Computed values

According to GGA-PBEsol, Sn6S5 (C2/m) (+0.8% [001] uniaxial strain) has a calculated VBM–CBM gap of 0.0 eV.
At the r2SCANh level, Mg2CdPbSeTe3 (Pm) shows a calculated VBM–CBM gap of 2.0 eV.
According to r²SCAN, SrCaN4 (C2) (at 6 GPa) has a calculated VBM–CBM gap of 0.0 eV.
According to WC, ScTaRuIn (P4mm) (at the lattice parameters of ScZrRuIn) has a calculated VBM–CBM gap of 0.0 eV.
At the HSE level, Fe5Co2Ni5 (C2/m) shows a calculated VBM–CBM gap of 0.0 eV.
At the GW (G₀W₀@HSE06) level, ScPO4 (P6222) (on the lattice of AlPO4) shows a calculated VBM–CBM gap of 8.3 eV. Experimentally, unstrained ScPO4 (I41/amd) has an optical gap of 7.5 eV (powder, exciton peak in VUV luminescence excitation spectrum).
At the HISS level, ZnGaSnAs3 (Imm2) shows a calculated VBM–CBM gap of 0.9 eV.
At the r²SCAN level, ordered YGa0.5Al0.5N2 (C2/m) shows a calculated VBM–CBM gap of 1.5 eV.
At the DD-r2SCANH level, Ca3Ga3Sn2VO14 (P321) (at the lattice parameters of Ca3Al3Sn2VO14) shows a calculated VBM–CBM gap of 4.0 eV.
At the HSEsol level, Ca2HfNb3Ir4 (C222) (at 6 GPa) shows a calculated VBM–CBM gap of 0.0 eV.
According to r²SCAN, Sc2AsTe (P63/mmc) has a calculated VBM–CBM gap of 0.0 eV.
According to HSE06+D3(BJ), C4H10N2S4 (P21/c) has a calculated VBM–CBM gap of 1.3 eV.